First-principles data

When BaF$_{6}$Re (R-3m) is calculated with HSE06, the theoretical bandgap energy is 4.06 eV.

When NZnZr$_{2}$ (R-3m) is calculated with vdW-DF-cx, the theoretical bandgap energy is 0.00 eV.

When the (100) surface of La5NiTe2 (Pbam) (8.1 Å film) is calculated with HSE06, the theoretical bandgap energy is 0.00 eV.

We ran HSE06 on Ga4AlP4Sb (Cm) and found that its theoretical bandgap energy is 1.42 eV.

When Br$_{2}$Pb$_{3}$Te$_{2}$ (P-1) is calculated with evGW@r2SCAN, the theoretical bandgap energy is 1.68 eV.

As measured, bulk BaCu2Se2 (Pnma) has a band gap of 1.63 eV (diffuse reflectance). When α-BaCu$_{2}$Se$_{2}$(001) (film 10.6 angstroms in thickness) is calculated with HSE12s, the theoretical bandgap energy is 1.58 eV.

When Ag$_{2}$GeHgS$_{3}$Se(010) (Cm) (film 15.9 angstroms in thickness) is calculated with rMS-RPBEl, the theoretical bandgap energy is 0.98 eV.

We ran HISS+SOC on Hg$_{2}$InRbTe$_{4}$(010) (I222) (film 8.8 angstroms in thickness) and found that its theoretical bandgap energy is 2.76 eV.

When VW4Si3 (I4/mcm) is calculated with PBEsol, the theoretical bandgap energy is 0.00 eV.

When the (001) surface of MgSe2 (C2/m) (9.7 Å film) is calculated with MS0, the theoretical bandgap energy is 1.52 eV.

When Na3LiPtO4 (Cm) is calculated with HSE06 (remark: doubtful: a missing or small moment may come from starting with too little spin, or none), the theoretical bandgap energy is 0.86 eV.

We ran HSE06 on GaMg$_{2}$Ru(10-10) (P6$_{3}$/mmc) (film 11.2 angstroms in thickness) and found that its theoretical bandgap energy is 0.00 eV.